DFT results

According to r2SCAN, Ga substituting for Ti in cubic SrTiO3 (Pm-3m) (1 in 8) has a lattice constant a of 3.907 Å, an average nearest-neighbor distance at the 6-coordinate dopant site of 1.978 Å and a change in average atomic volume of 0.009 %.
According to PBE, substitutional sodium on the magnesium site (Na_Mg) (next to 12 Mg) in Mg7V (Fm-3m, No. 225) (with 3.57% sodium) (remark: not the ground state) has a lattice constant a of 8.863 Å, an average nearest-neighbor distance at the 12-coordinate dopant site of 3.164 Å and a change in average atomic volume of 0.862 %.
Measurements on TiO2 (Pbca) find a = 5.138 Å (single crystal, 298 K, single-crystal X-ray diffraction, on the paper's own axes) and a density of 4.17 g/cm³ (brookite, theoretical density). At the PBE level, brookite titanium dioxide shows a lattice constant a of 5.177 Å, a cell parameter along the b axis of 9.264 Å, a c-axis lattice parameter of 5.506 Å, a ρ_calc of 4.017 g cm⁻³, a mean nearest-neighbour (NN) spacing of 1.888 Å and a minimum atomic pair distance r_min of 1.866 Å.
Experiment gives Fe2AlB2 (Cmmm) a = 2.926, b = 11.032, c = 2.868 Å (powder XRD, on the paper's own axes). According to PBEsol, Fe2AlB2 (Cmmm, No. 65) has a lattice constant a of 2.895 Å, a cell parameter along the b axis of 11.00 Å and a c-axis lattice parameter of 2.795 Å.